Simulation summary

Task: estimate the PBE result for wurtzite GaN.
Answer: K_0 171 GPa
In experiments on it, the bulk modulus is 180 GPa.

Q: What does r2SCAN give for In₅AlN₆ in P31m?
A: The K_0 is 151 GPa.

Q: What does PBEsol give for Nb in Im-3m?
A: The K_0 is 180 GPa.
In experiments on it, the bulk modulus is 169 GPa (bcc).

Q: What does SevenNet-0 (machine-learned potential) give for TiCoCu₂Al₈ in P422?
A: The K_0 is 99 GPa.

Task: estimate the PET-OMAD-S (machine-learned potential) result for NbP in P63/mmc.
Answer: K_0 179 GPa
Measurements on NbP (I41md) find a bulk modulus of 207 GPa (synchrotron XRD in a diamond anvil cell).

Q: What does MACE-MPA-0 (machine-learned potential) give for SnZnO2 in C2/m?
A: The K_0 is 68 GPa.

Task: estimate the PET-MAD-S 1.6 (machine-learned potential) result for Ga₃AlP₂Sb₂ in P3m1.
Answer: K_0 63 GPa

Task: estimate the PET-OMat-S (machine-learned potential) result for Ba₂CuWSe₆ in I4/m.
Answer: K_0 45 GPa